mBEEF run on BaSiTeO6 (space group No. 188) finished: volume = 14.0 Å³/atom
DFT (PBEsol) run on CsMg4PAs2 (space group P4/mmm), at 4.5 GPa finished: volume = 22.8 Å³/atom
MS1 run on SnPdZr (space group No. 186) finished: volume = 20.0 Å³/atom [experimental value: SnPdZr (F-43m): volume = 21.05 Å³/atom (diffraction)]
DFT (PBEsol) run on pyrite-type GeN2 (space group Pa-3) finished: volume = 8.6 Å³/atom
PET-OMAD-S (machine-learned potential) run on Sr2PdAg (space group P4/mmm) finished: volume = 26.3 Å³/atom
DFT (PBEsol) run on Fr2NbSeBr5 (space group I4mm) finished: volume = 34.7 Å³/atom
DFT (PBEsol) run on SrMg2PtIn (space group I4mm) finished: volume = 24.2 Å³/atom
PET-OMat-S+D3(BJ) (machine-learned potential) run on Hg2Cd4STe5 (space group No. 156) finished: volume = 33.3 Å³/atom
DFT (PBEsol) run on PbHf4GeAs6 (space group No. 121) finished: volume = 19.3 Å³/atom
r2SCAN meta-GGA run on GaNaS2 (space group No. 164) finished: volume = 18.5 Å³/atom
DFT-LDA run on MoW3S4O4 (space group No. 6) finished: volume = 14.1 Å³/atom
r²SCAN-L run on Ga3NiSc3Si2 (space group No. 189) finished: volume = 16.2 Å³/atom
HSE03 run on Ni4Sr2Si3Ge (space group No. 38) finished: volume = 17.0 Å³/atom
r2SCAN meta-GGA run on ScRbO2 (space group No. 194) finished: volume = 14.6 Å³/atom [experimental value: volume = 14.63 Å³/atom (diffraction)]
HSE06 hybrid DFT run on SnGaCa2 (space group No. 123) finished: volume = 27.0 Å³/atom
DFT-LDA run on TiSnTe4 (space group P3m1) finished: volume = 27.5 Å³/atom